Calculated properties

Compound & Space group & System & Theory & Remark & Result & lab value \\
\hline
CsCdBr3 & P63/mmc & - & SevenNet-l3i5+D3(BJ) (machine-learned potential) & - & energy of formation -1.5 eV/atom & formation enthalpy = -743 kJ/mol (powder, 298.1 K, solution calorimetry) \\
Co-Fe compound CoFe & - & (110)-oriented film, approximately 10 Å thick & PBEsol & - & work function 5.0 eV & - \\
tetragonal SrTiO3 & I4/mcm & (100) surface, 11.1 Å film & r2SCAN & doubtful: it includes the strain energy of another functional's geometry & surface energy 1.1 J/m2 & - \\
gallium aluminum nitride (GaAl$_{2}$N$_{3}$) & P3m1 & - & PBE & - & theoretical smallest direct gap 3.087 eV & GaAl2N3 (alloy, P63mc): band gap = 4.87 eV (film, optical transmittance and reflectance) \\
Mn2Co2N & Cmmm & H substituting for N, 1 in 5 & r2SCAN & - & density of states within about 0.4 eV of the Fermi level 0.545 states/eV per atom; spin polarisation near the Fermi level 0.05 %; net spin moment of the cell 40.28 μB; largest spin moment on one atom 2.609 μB & - \\
Al$_{6}$AsP$_{3}$Sb$_{2}$ & C2 & - & PBEsol+D3 & doubtful: it includes the strain energy of another functional's geometry & energy of mixing from Al3As2Sb and Al3P2Sb in the I-4m2 structure 1.758 meV/atom & - \\
Li-Ag compound LiAg$_{2}$ & P$\bar{3}$m1 & - & PET-OMat-S (machine-learned potential) & - & lowest optical phonon at the zone centre (negative if imaginary) 52.58 cm⁻¹ & - \\
Al2PAs & R3m & (11-20) surface, 17.8 Å film & PBEsol & - & theoretical smallest direct gap 1.359 eV & - \\
Mg2Sc2AlGaO8 & Pm & - & MACE-MPA-0 (machine-learned potential) & - & volume 11 Å³/atom & - \\
hafnium tantalum carbide (Hf$_{2}$Ta$_{3}$C$_{5}$) & R$\bar{3}$m & oxygen replacing carbon (site 2 of 3), 20% O substitution & r2SCAN & - & lattice constant a 3.197 Å; lattice constant c 39.30 Å; mean distance from the doped site to its 6 nearest neighbours 2.351 Å; change in volume per atom -0.074 % & - \\
titanium indium nitride (Ti$_{2}$InN) & P6$_{3}$/mmc & sulfur replacing nitrogen, 1 in every 8 substituted & PBE & - & density of states within about 0.4 eV of the Fermi level 0.536 states/eV per atom & - \\
GeN$_{8}$Si$_{2}$Zr$_{3}$ & Pm & - & MACE-MPA-0 (machine-learned potential) & - & volume 14 Å³/atom & - \\